First-principles data

LiYPCl (R3m, rhombohedral), +2.25% biaxial strain in the (0001) plane by HSE06@PBE -> computed minimum direct band gap 3.291 eV
MnZnO3 (R32), +1.5% biaxial strain in the (0001) plane by PBEsol -> computed minimum direct band gap 1.244 eV
rutile SnO2 (P42/mnm), +1.5% biaxial strain in the (110) plane by GW (G₀W₀@PBE) -> computed minimum direct band gap 2.114 eV; vs expt.: unstrained SnO2 (rutile, P42/mnm): band gap = 3.7 eV
WMo3O12, sheet, +2% biaxial strain in its plane by HSE06@PBE -> computed minimum direct band gap 4.440 eV
ordered Ge2Sn0.5Si0.5N4 (R3m, rhombohedral), +1% biaxial strain in the (0001) plane, other dimensions held by PBEsol -> computed minimum direct band gap 1.448 eV
ordered In0.5Ga0.5N (R3m, rhombohedral) by mBJ -> computed minimum direct band gap 1.267 eV; vs expt.: In0.5Ga0.5N (alloy, wurtzite, P63mc): band gap = 1.75 eV (film, 295 K, optical absorption)
6H-zinc monosulfide, -4.5% uniaxial strain along [0001], other dimensions held by LDA -> computed minimum direct band gap 2.240 eV; vs expt.: unstrained ZnS (6H, P63mc): band gap = 3.84 eV
ordered BaZr0.5Ti0.5O3 (P4mm, tetragonal), started as Cm by GW (G₀W₀@PBE) -> computed minimum direct band gap 3.969 eV
B4P2AsSb (Pmm2), -1% uniaxial strain along [001] by LDA -> computed minimum direct band gap 0.806 eV
ordered Sc0.25Al0.75N (Cm, monoclinic) by PBE0 -> computed minimum direct band gap 5.793 eV
KNaH2S2 (Pm) by GW (G₀W₀@LDA) -> computed minimum direct band gap 4.930 eV
ZrPtSi (F-43m, cubic) by GW (G₀W₀@PBE) -> computed minimum direct band gap 2.533 eV